Cd6HgTe7 (R3m) by DFT (PBEsol) -> formation energy per atom -0.34 eV/atom
ordered GaSe0.5S0.5 (R3m), +2% (0001) biaxial strain by rev-vdW-DF2 (remark: without LO-TO splitting) -> ω_max(Γ) 314 cm⁻¹; vs expt.: unstrained GaSe0.5S0.5 (alloy, layered hexagonal, P63/mmc): highest zone-centre phonon = 340 cm⁻¹ (Raman spectroscopy)
ordered Hf0.5Zr0.5S1.75Se0.25 (P3m1) by HSE06+D3 -> unit-cell parameter a 3.652 Å, unit-cell edge length c 24.24 Å, calculated density 4.999 g cm⁻³, mean distance to the closest neighbouring atom 2.555 Å, shortest Zr–neighbor distance in the first coordination shell 2.540 Å, largest Zr–ligand distance in the first coordination shell 2.671 Å
Ba3In2Bi4 (C2/m), +0.5% strain applied along the [001] axis by DFT (r2SCAN) -> unit-cell parameter a 18.01 Å, b-axis length 4.898 Å, unit-cell edge length c 8.449 Å, calculated density 6.953 g cm⁻³, mean distance to the closest neighbouring atom 3.202 Å, shortest In–neighbor distance in the first coordination shell 2.970 Å
Sc2Rh4Pd2B (I4/mmm) by hybrid DFT (HSE06) -> mean density of states in a window of roughly ±0.2 eV centred on E_F 0.693 states/eV per atom
Sn2PtTe6 (P-3m1) by SOGGA -> mean density of states in a window of roughly ±0.2 eV centred on E_F 0.406 states/eV per atom
AgGaSeSO8 (C2/m), C2/m order with 100% unlike pairs by DFT-LDA (remark: doubtful: it includes the strain energy of another functional's geometry) -> formation energy per atom -1.32 eV/atom
WCu3 (P4/mmm) by DFT (PBEsol) -> mean density of states in a window of roughly ±0.2 eV centred on E_F 0.535 states/eV per atom, average Fermi velocity 5.129 10⁵ m/s
Zr4GaSi (I422) by HSE12 (remark: without LO-TO splitting) -> ω_max(Γ) 308 cm⁻¹
CF3I (Cmce), at 1 GPa by r²SCAN+D3(BJ) -> calculated bandgap 3.64 eV
SiO2 (P6_322), -3% strain applied along the [1-100] axis by hybrid DFT (HSE06) -> E_strain 3.681 meV per atom, uniaxial stress σ (positive in tension) -2.337 GPa
SrPbPI (Pmm2), on the lattice of SrPbPBr by HISS -> strong-absorption onset (α = 10 μm⁻¹) 2.283 eV, reflectance at 589 nm 27.21 %, refractive index at a wavelength of 589 nm 3.148, k (589 nm) 0.304, refractive index at a wavelength of 193 nm 1.397, k (193 nm) 1.686
Mn2CoSn3 (Cmmm) by AM05 -> mean density of states in a window of roughly ±0.2 eV centred on E_F 0.780 states/eV per atom, spin polarisation near the Fermi level -51.31 %, max. atomic spin moment m_s 2.187 Bohr magnetons
ordered Cd0.4Hg0.6S (R3m), +1.2% strain applied along the [1-100] axis by SOGGA -> atomic volume 25.0 Å^3/atom
Pb4SnSTe2Se2 (C2/m) by DFT (r2SCAN) -> unit-cell parameter a 13.95 Å, b-axis length 6.300 Å, unit-cell edge length c 9.857 Å, calculated density 7.536 g cm⁻³, mean distance to the closest neighbouring atom 3.024 Å, conventional unit cell angle β 134.9 °
Sc3PtZn2 (P-3m1) by DFT (r2SCAN) -> unit-cell parameter a 4.677 Å, unit-cell edge length c 5.738 Å, calculated density 7.040 g cm⁻³, mean distance to the closest neighbouring atom 2.838 Å
Ba2GaO3Br (P4/nmm), at 9 GPa by TM -> calculated bandgap 2.35 eV
MgZr2Pt9 (P4/mmm), -1% (110) biaxial strain by EAM (force field) -> E_strain 0.480 meV per atom, mean biaxial stress (tension positive) -0.436 GPa
AmOBr, nanosheet by rev-vdW-DF2+U+SOC -> CBM depth below vacuum 4.27 eV
Cd3ZnS2Te2 (P3m1) by SevenNet-0 (machine-learned potential) (remark: without LO-TO splitting) -> ω_max(Γ) 256 cm⁻¹
CaInF6 (Fm-3m), +3% biaxial strain in (001), no Poisson relaxation by DFT (PBEsol) (remark: doubtful: the average over energy may be far from the value at the Fermi level itself, and can even change the other way) -> mean density of states in a window of roughly ±0.2 eV centred on E_F 1.750 states/eV per atom
ordered Cd3BeSe2.5Te1.5 (P3m1) by DFT (PBEsol) -> atomic volume 27.4 Å^3/atom
SC16 GaAs (Pa-3), +0.8% biaxial strain in the (001) plane by bond-order (force field) -> atomic volume 21.1 Å^3/atom; vs expt.: unstrained GaAs (F-43m): volume = 22.59 Å³/atom (diffraction)
Zn3GaFeO6 (R3m) by PET-OMat-S (machine-learned potential) -> G_Hill 46.75 GPa, Young's modulus (Voigt–Reuss–Hill average) 126.8 GPa, elastic constant C11 217.8 GPa, elastic constant C12 145.8 GPa, elastic constant C13 88.11 GPa, elastic constant C33 247.7 GPa